Calculated properties

Formula & Symmetry & System & Theory & Theoretical VBM–CBM gap [eV] & experiment \\
\hline
Cr$_{2}$CoPb & Fm$\bar{3}$m & - & r²SCAN & 0.00 & - \\
PbHf$_{3}$O$_{4}$H$_{6}$ & Fm$\bar{3}$m & at 12 GPa & mBJ & 2.68 & - \\
Hf2SiGe & Pmma & - & GGA-PBEsol & 0.00 & - \\
MgZn2O3 & P63mc & - & rSCAN & 1.79 & MgZn2O3 (alloy, P63mc): band gap = 3.99 eV (film, optical transmission) \\
YAlN$_{2}$ & P3m1 & - & GW (G0W0 from PBE) & 2.53 & - \\
cubic perovskite silver tantalate & - & on the lattice of KTaO3 & GW (G0W0 from PBE) & 2.52 & - \\
GeScSbTe$_{4}$ & - & nanosheet & GGA-PBEsol & 0.76 & - \\
InB4N5 & R3m & - & HSE & 0.00 & - \\